First-principles data

| Formula | Symmetry | Case | Method | Result | observed |
|---|---|---|---|---|---|
| BaCd2P2 | P-3m1 | (10-12) surface | r²SCAN+rVV10 | γ_surf 0.76 J/m^2 | - |
| Li2Zn2(CO3)3 | R32, No. 155 | ion: Li, by: vacancy, directions: 1 | r²SCAN (on a learned potential's structures, which DFT didn't relax again where its forces were small, with any size correction from that potential's own relaxations) | lithium vacancy migration energy 0.03 eV | - |
| RbAu(IO3)4 | C2 | - | r2SCAN | cell volume per atom 16.7 Å3/atom | volume 16.34 Å³/atom (293 K, diffraction) |
| La2Ag | I4/mmm, No. 139 | - | PBE | net spin moment 0.00 Bohr magnetons per atom | - |